Calculated properties

PBEsol run on orthorhombic AuCuSn8 (No. 21), [100] axis strained uniaxially by -2% finished: volume = 24.0 Å^3/atom
r2SCAN run on L10 MnPd (remark: not the ground state) finished: volume = 15.0 Å^3/atom [experiment: volume 14.84 Å³/atom (diffraction)]
LDA run on cubic La3Al (No. 221), lattice fixed to that of La3Sn finished: average DOS within approximately ±0.2 eV of the Fermi level = 1.292 states/eV per atom
PBEsol run on Nb2O5 (Cmmm) finished: cell parameter a = 3.828 angstrom, lattice parameter b = 13.03 angstrom, unit cell dimension c = 3.854 angstrom, mass density = 4.591 g/cm3, average nearest-neighbour interatomic distance = 1.930 angstrom, shortest Nb–neighbor distance in the first coordination shell = 1.899 angstrom [experiment: Nb2O5 (phase not stated): density 4.47 g/cm³ (given as specific gravity)]
r2SCAN run on cubic germanium(II) telluride finished: volume = 26.6 Å^3/atom [experiment: volume 27.27 Å³/atom (diffraction)]
SCC-DFTB (tight binding) run on R8 Si (R-3), +1% uniaxial strain along [0001] (remark: without LO-TO splitting) finished: highest-frequency Γ mode without LO–TO splitting = 484 cm^-1 [experiment: unstrained Si (Fd-3m): highest zone-centre phonon 521 cm⁻¹ (at room temperature, by Raman spectroscopy)]
GW (G0W0 from PBE) run on CuPt-ordered GaAlAs2 (No. 160), [0001] axis strained uniaxially by +2.4% finished: calculated band gap Eg = 1.58 eV
PBEsol run on Hf3Ni2Si3 (Cmcm), +3.6% biaxial strain in the (100) plane, other dimensions held finished: average DOS within approximately ±0.4 eV of the Fermi level = 0.519 states/eV per atom, E_strain = 44.86 meV/atom, average in-plane stress (tensile positive) = 12.51 GPa
PBE run on orthorhombic CdCoO2 (No. 47) (remark: doubtful) finished: average DOS within approximately ±0.4 eV of the Fermi level = 0.495 states/eV per atom
PET-OMAD-S (machine-learned potential) run on CsGeClI2 (Pmmm) finished: frequency of the lowest Γ-point optical mode (negative values denote imaginary frequencies) = -150.8 cm^-1
r2SCAN run on monoclinic TiWAl6 (No. 12), [010] axis strained uniaxially by +3% finished: cell parameter a = 9.164 angstrom, lattice parameter b = 3.891 angstrom, unit cell dimension c = 7.542 angstrom, mass density = 5.328 g/cm3, average nearest-neighbour interatomic distance = 2.706 angstrom, shortest Ti–neighbor distance in the first coordination shell = 2.708 angstrom
LDA run on cubic Mg3As2 (trimagnesium diarsenide) (No. 224) finished: calculated Eg (direct) = 0.810 eV [experiment: Mg3As2 (cubic, Ia-3): band gap 2.6 eV]